crystal	measured	functional	shear elastic modulus [GPa]	modulus of elasticity in tension [GPa]
monoclinic HfO2	shear modulus 109.2 GPa (powder, sonic resonance at room temperature), Young's modulus 246 GPa (monoclinic, ceramic, 298 K)	DFT (r2SCAN)	103	265